First-principles data

Compound	Space group	Case	Theory	Remark	Magnetic moment [μB per atom]	observed
lead iron tantalate	P4/mmm, #123	(110) plane strained biaxially by -2.4%	HSE06	not the ground state	0.5	-
CoCuP	F-43m, #216	with the lattice vectors of CoCuAs	PBEsol	-	0.0	-
PuF3	P63/mmc	+2.4% uniaxial strain along [11-20]	PBEsol	-	1.2	-
Tl2FeFCl3	Immm, #71	-	r²SCAN	not the ground state	0.6	-
MnPt2Sb	I4/mmm	-	optB86b-vdW+SOC	-	1.0	-
HfFe2Al	Fm-3m, #225	+1% axial strain in the [110] direction	r²SCAN	-	0.9	-
pyrochlore gadolinium stannate	-	-	HSE06	-	1.3	-
VPtS3Se	Pm, #6	-	HSE06	-	0.2	-
Mn2CoGe	F-43m, #216	-	LDA	doubtful	0.7	saturation moment per atom 0.7475 μB (polycrystal, 5 K, SQUID)
RuPd3Ge2Si2	P4mm, #99	(001) plane strained biaxially by +0.75%	PBEsol	-	0.1	-
Co3PtNi2	P2/m, #10	+0.75% axial strain in the [010] direction	r²SCAN	-	1.3	-
Hf2TaTiO8	C222, #21	-	LDA	-	0.1	-
CuGe2O5	P-1, #2	-	BLYP+D3(BJ)	-	0.1	-
L21 TiFe2Ga	-	(001) plane strained biaxially by +1.5%	r²SCAN	doubtful	0.9	-
EuCa6	R-3, #148	-	HSE06	-	1.2	-
Ru2CoPt4Ag	P4/mmm, #123	-	HSE06	-	1.2	-
MgFeCl6	R-3, #148	spin-polarized, FM	PBEsol	-	0.2	-
CaCuFeGe2	I-4m2, #119	-	r²SCAN	not the ground state	0.6	-
CoPd4Zn	P4/mmm, #123	-	v2-sregTM	-	0.4	-
RuCo2Ir2ZnGa2	P4mm, #99	-	PBEsol	-	0.5	-
CsCrTe2	R3m, #160	(0001) plane strained biaxially by +0.5%	HSE06	-	0.8	-
Fe9Co2Mn	P4/mmm, #123	-	TASK	-	2.7	-
ZrCrNi4Te6	Pm, #6	with the lattice vectors of ZrTiNi4Te6	rev-vdW-DF2	-	0.1	-
manganese aluminum boride MAB phase	-	(100) plane strained biaxially by -2.4%	HSE06	-	0.2	-
SrFeSn3	I4mm, #107	-	optB88-vdW	-	0.3	-
HfVS4	C2/m	-	LDA	-	0.2	-
La2Mn2Al2C	C2/m	-	PBEsol	-	0.4	-
Sm2FeGe4	Amm2, #38	-	HSE06	-	1.9	-
TiCo2P2	I4/mmm, #139	-	r²SCAN	-	0.3	-
LaNi2S4	I41/a, #88	-	HSE06	-	0.1	-
FeRh3Al2	P4/mmm	-0.8% biaxial strain in the (001) plane	vdW-DF-cx+SOC	-	0.7	-
Zn2NiO3	P-3m1, #164	-	LDA	-	0.3	-